Simulation summary

Compound, Symmetry, Case, measured, Method, Volume [A^3/atom]
MgSnV2O8, Amm2, -, -, PBE, 13
Sb4N5, I4/m, -, -, PBE, 15
aluminum orthotantalate (AlTaO4), Cmc21, +3% uniaxial strain parallel to [001], unstrained AlTaO4 (C2/m): volume 11.73 Å³/atom (diffraction), PET-OMat-S (machine-learned potential), 12
MgCd2CoO4, Cm, -, -, PBEsol, 14
RbAu5, P6/mmm, -, volume 21.30 Å³/atom (diffraction), LDA, 21
MgAl, P-6m2, -, -, SCAN, 19
cubic strontium tin oxide, -, -, SrSnO3 (Pnma): volume 13.13 Å³/atom (diffraction), r2SCAN, 13
NbWS4, P21/c, at 5 gigapascals, -, PBEsol, 17